{"compound": "UBi₂ (uranium dibismuthide)", "space_group": "P4/nmm, no. 129", "method": "rVV10", "remark": "not the ground state", "magnetic moment per atom [μB per atom]": 0.74}
{"compound": "KHF2", "space_group": "P63/mmc", "method": "r2SCAN meta-GGA", "Voigt–Reuss–Hill shear modulus [GPa]": 3.88, "E_VRH [GPa]": 11.07, "C11 [GPa]": 30.69, "C12 [GPa]": 18.12, "C13 [GPa]": 20.98}
{"compound": "ZnAg₂FeO₄", "space_group": "P2/m, no. 10", "system": "↑↑↓", "method": "GGA-PBEsol", "mean nearest-neighbour (NN) spacing [Å]": 1.946}
{"compound": "Al₂CoPd₆", "space_group": "Fmmm, no. 69", "method": "GGA-PBEsol", "remark": "not the ground state", "bulk modulus [GPa]": 184}
{"compound": "CaTiN2O8", "space_group": "C2/m", "method": "r2SCAN meta-GGA", "remark": "doubtful", "hole effective mass m_h* harmonically averaged over directions [m_0]": 2.038}
{"compound": "InAu₃Ag", "space_group": "C2/c, no. 15", "method": "r2SCAN meta-GGA", "lowest ω_opt(Γ) (< 0 if imaginary) [cm⁻¹]": 33.33}
{"compound": "NiCu₂", "space_group": "P3̄m1, no. 164", "method": "r²SCAN+rVV10", "calculated VBM–CBM gap [eV]": 0.00}
{"compound": "HfSe2", "space_group": "P42/nmc", "experiment": "HfSe2 (phase not stated): band gap 1.13 eV (single crystal, 298 K, indirect, E perpendicular to c, optical transmission)", "method": "HISS", "calculated VBM–CBM gap [eV]": 1.07}
{"compound": "CdZn5Se4Te2", "space_group": "P31m", "system": "+1.6% biaxial strain in the (0001) plane", "method": "GGA-PBEsol", "average electron effective mass [m_0]": 0.08}
{"compound": "CoIr₂Nb", "space_group": "Ama2, no. 40", "system": "same cell size and shape as WIr₂Co", "method": "r2SCAN meta-GGA", "electronic DOS in a window of about ±0.2 eV centered on the Fermi energy [states/eV per atom]": 0.530, "Voigt–Reuss–Hill shear modulus [GPa]": 181.7, "E_VRH [GPa]": 465.3, "Poisson's ratio (Voigt–Reuss–Hill average)": 0.281, "longitudinal acoustic velocity (polycrystalline average) [km s⁻¹]": 6.018, "transverse elastic wave velocity in the polycrystal [km s⁻¹]": 3.323}
{"compound": "cubic Laves phase Ir₂La", "experiment": "volume 18.92 Å³/atom (diffraction)", "method": "HSE06 hybrid DFT", "atomic volume [A^3/atom]": 18.8}
{"compound": "PdFe", "space_group": "Pm-3m", "experiment": "PdFe (P4/mmm): ordered moment 2.9 μB (for Fe, neutron diffraction)", "method": "r2SCAN meta-GGA", "remark": "not the ground state", "electronic DOS in a window of about ±0.2 eV centered on the Fermi energy [states/eV per atom]": 1.054, "mean carrier speed at the Fermi energy [10⁵ m/s]": 3.336, "spin polarization ratio near the Fermi energy [%]": -76.43, "largest local magnetic moment (spin contribution) [μ_B]": 3.303}
{"compound": "C₂₀H₁₀N₂", "space_group": "P1̄, no. 2", "system": "pressure: 4 GPa", "method": "PET-OMat-S+D3(BJ) (machine-learned potential)", "remark": "without LO-TO splitting", "highest optical phonon frequency at Γ [cm⁻¹]": 3208}
{"compound": "Ni₂SiO₄ (dinickel orthosilicate)", "space_group": "Fd3̄m, no. 227", "system": "pressure: 20 GPa", "method": "HSE06 hybrid DFT", "calculated VBM–CBM gap [eV]": 4.69}
{"compound": "Ni₂CoWMoSi₄", "space_group": "C2, no. 5", "system": "pressure: 12 GPa", "method": "BEEF-vdW", "atomic volume [A^3/atom]": 13.4}
{"compound": "Ru₂O₃ (diruthenium trioxide)", "space_group": "Cmcm, no. 63", "system": "same cell size and shape as Fe₂O₃", "method": "DFT-LDA", "calculated VBM–CBM gap [eV]": 0.00}
{"compound": "PbAuZr", "space_group": "Pnma, no. 62", "method": "GGA-PBEsol", "calculated VBM–CBM gap [eV]": 0.00}
{"compound": "NiFe₃Nb₂", "space_group": "R3̄m, no. 166", "system": "↑↑↓", "method": "r2SCAN meta-GGA", "calculated VBM–CBM gap [eV]": 0.00}
{"compound": "Nb₄O₅", "space_group": "P4₂/nmc, no. 137", "system": "+2.4% (100) biaxial strain", "method": "MS2", "electronic DOS in a window of about ±0.4 eV centered on the Fermi energy [states/eV per atom]": 0.352}
{"compound": "ScTa4Fe5", "space_group": "P4/mmm", "method": "GGA-PBEsol", "electronic DOS in a window of about ±0.2 eV centered on the Fermi energy [states/eV per atom]": 0.733, "spin polarization ratio near the Fermi energy [%]": 66.94, "largest local magnetic moment (spin contribution) [μ_B]": 1.112, "MAE (positive for easy axis) [meV/atom]": 0.037, "MAE per unit volume (positive for easy-axis anisotropy) [MJ/m³]": 0.419, "orbital contribution to the magnetic moment of the most magnetic element [μ_B]": 0.022}
{"compound": "Sc3C", "space_group": "R-3c", "method": "SevenNet-l3i5 (machine-learned potential)", "C44 [GPa]": 35.25, "Poisson's ratio (Voigt–Reuss–Hill average)": 0.309, "longitudinal acoustic velocity (polycrystalline average) [km s⁻¹]": 6.333, "transverse elastic wave velocity in the polycrystal [km s⁻¹]": 3.332, "Debye temperature from elastic constants [K]": 414.7}
{"compound": "Hg₆S₅Se", "space_group": "P31m, no. 157", "method": "r2SCAN meta-GGA", "remark": "doubtful", "heat of formation [eV atom⁻¹]": -0.20}
{"compound": "Mn3AlTe6", "space_group": "Pm", "method": "HSE06 hybrid DFT", "calculated VBM–CBM gap [eV]": 0.00}
{"compound": "Sc₂C (discandium carbide)", "space_group": "P3̄m1, no. 164", "method": "HSEsol", "calculated VBM–CBM gap [eV]": 0.00}